DFT results

r2SCAN run on Rh7As5Se11 [R3, rhombohedral] finished: density = 7.62 g/cm³, energy above competing phases = 2 meV/atom, cohesive energy = 4.07 eV/atom
r2SCAN+U run on 3R-CuRhO2, temperature: 300 finished: lattice thermal conductivity along c at 300 K by the Boltzmann equation in r2SCAN+U = 67.25 W/(m K)
r2SCAN+D4 run on ScSbTe3 [R-3, rhombohedral] finished: density = 5.58 g/cm³, energy above competing phases = 101 meV/atom
r2SCAN+rVV10 run on YC [C2/m] finished: mean ε2 of the transitions between bands from 800 to 2500 nm = 23.7, mean absorption of a small sphere in water from 700 to 1350 nm = 9.6 μm² per μm³, mean absorption of a small sphere in water from 400 to 700 nm = 24.2 μm² per μm³
r2SCAN's bands fitted to HSE06's (with spin-orbit coupling) run on ordered CdTe0.25Se0.75 [Pmm2, orthorhombic] finished: band gap of the bands used, in HSE06 with spin-orbit coupling = 1.16 eV
r2SCAN run on ScMoC2 [P63/mmc], (10-14) surface finished: surface energy = 2.24 J/m²
r2SCAN run on Ti5C4H [C2/m, monoclinic] finished: net moment = 0.00 μB per atom
HSE06 run on Bi2WO6 [Aea2] finished: static permittivity = 38.8 [measured: Bi2WO6 (russellite, Pca21): static permittivity = 60 (298 K)]
r2SCAN+rVV10 run on Na3LiCd2Ge2Se8 [P-4] finished: net moment = 0.00 μB per atom
r2SCAN run on Be3SiAs2Se2 [P-4m2, tetragonal] finished: net moment = 0.00 μB per atom
r2SCAN+rVV10 run on Co9S8 [Fm-3m, cubic] finished: volume = 13.3 Å³ per atom [measured: volume = 14.39 Å³/atom (diffraction)]
HSE06 run on Nd2NiO4 [P42/ncm] (remark: with a line 94% as strong at 137 cm⁻¹) finished: frequency of the strongest Raman line in HSE06 = 472 cm⁻¹
PBEsol run on Cs2Co2PtTe6 [P21/c] finished: shear modulus = 14 GPa, Young's modulus = 37 GPa
r2SCAN+rVV10 run on Rh2Sn3S3(10-11) [R-3, rhombohedral] (remark: may be polar) finished: surface energy = 1.13 J/m²
r2SCAN+rVV10 run on MgAgAs-type LuPtSb finished: computed band gap = 0.23 eV
Boltzmann equation in r2SCAN run on argutite (GeO2) finished: share of the lattice thermal conductivity that is tunnelling between modes at 300 K by the Boltzmann equation in r2SCAN = 1.00 %, ratio of the best direction's lattice thermal conductivity to the worst's at 300 K by the Boltzmann equation in r2SCAN = 1.60, lattice thermal conductivity in its worst direction at 300 K by the Boltzmann equation in r2SCAN = 39.02 W/(m K), mean width of the phonons, as a share of their frequency, at 300 K by the Boltzmann equation in r2SCAN = 0.90 %, mean lattice thermal conductivity in r2SCAN at 300 K = 46.78 W/(m K) [measured: GeO2 (P42/mnm): thermal conductivity = 52.9 W/(m K) (film, 1100 nm, along c, 300 K, time-domain thermoreflectance)]
r2SCAN run on CsSc2SbO6(0001) [R-3, rhombohedral] finished: ionization potential = 4.37 eV
G0W0@r2SCAN run on Na2Hf3S6 [C2/m] finished: narrowing of the bands at the Fermi level by G0W0 from r2SCAN = 0.00 %, occupied bandwidth by G0W0 from r2SCAN = 0.78 eV, quasiparticle weight Z at the Fermi level by G0W0 from r2SCAN = 0.63
phonons alone in r2SCAN, at 300 K run on CsPt9CuSiAs2 [Amm2, orthorhombic] finished: mean free path of electrons at 300 K in r2SCAN = 3.9 nm
a photodiode's simulation (drift-diffusion, with HSE06's gap and AMSET on r2SCAN's bands) run on Al2CTe [I-42d], wavelength: 405, thickness: 400, diameter: 20, bias: 0.8, gap: HSE06, bands: semilocal finished: photodiode bandwidth = 24.54 GHz, quantum efficiency at 405 nm = 51 %, bandwidth-efficiency product = 12.59 GHz, saturation current density = 4316.4 A/cm²
r2SCAN run on Al3SiP2ON7(10-1) [Pm, monoclinic] finished: surface energy = 1.90 J/m²
r2SCAN run on La2Sn2O5S2 [I4/mmm, tetragonal] finished: energy of formation = -2.33 eV per atom
r2SCAN run on SrHg3Ti4O12 [R3, rhombohedral] finished: density = 7.67 g/cm³, energy above competing phases = 59 meV/atom, cohesive energy = 5.22 eV/atom
r2SCAN run on Ga3AlO6 [R3], temperature: 300, carriers: electrons, doping: 19 finished: ratio of the best axis's peak power factor with electrons at 300 K by AMSET to the worst axis's at that doping = 1.0, peak figure of merit with electrons at 300 K for an assumed lattice = 0.12, electrons' deformation potential = 10.0 eV, electronic permittivity, as AMSET was given it = 3.8, static permittivity, as AMSET was given it = 13.3, polar phonon's effective energy = 81 meV
a learned potential, harmonic, on a structure that the potential relaxed and DFT didn't run on Na4SrFe3P4O16 [P2/m, monoclinic] finished: lowest optical phonon at Γ (negative if imaginary) by a learned potential = -19 cm⁻¹, highest phonon at Γ without the LO shift by a learned potential = 1177 cm⁻¹, lowest phonon among the waves that double the cell (negative if imaginary) by a learned potential = -44 cm⁻¹, most imaginary phonon (negative, or 0 if there is none) by a learned potential = -44 cm⁻¹, top of the phonon spectrum by a learned potential = 1190 cm⁻¹
r2SCAN run on BaAu11Sn [C2/m, monoclinic] finished: net moment = 0.00 μB per atom
r2SCAN, from the elastic constants run on chalcopyrite MgSiAs2 [I-42d, tetragonal] finished: longitudinal sound speed of a polycrystal = 5.50 km/s, shear sound speed of a polycrystal = 3.00 km/s, Debye temperature from the elastic constants = 345 K
r2SCAN run on BaNb3S6 [P-62m, hexagonal] finished: bulk modulus = 62 GPa
r2SCAN run on Ba2CdTaO6 [Fm-3m, cubic] finished: net moment = 0.00 μB per atom
r2SCAN run on MgRuSn4 [I4/mcm, tetragonal] finished: ratio of the second-greatest to the greatest of the three principal plasma energies = 0.45, share of sunlight that a flat surface absorbs = 42 %, transmittance of daylight through a film 10 nm thick = 15 %, plasmonic quality −ε1/ε2 at 633 nm = 0.00, reflectance at 633 nm = 60 %, contrast of the reflectance between polarisations at 633 nm = 13 points
r2SCAN run on Sc3AgN [Pm-3m], (310) surface finished: surface energy = 1.57 J/m²
r2SCAN+rVV10 run on Ca2YTe3 [P4/nmm] finished: energy of formation = -1.79 eV per atom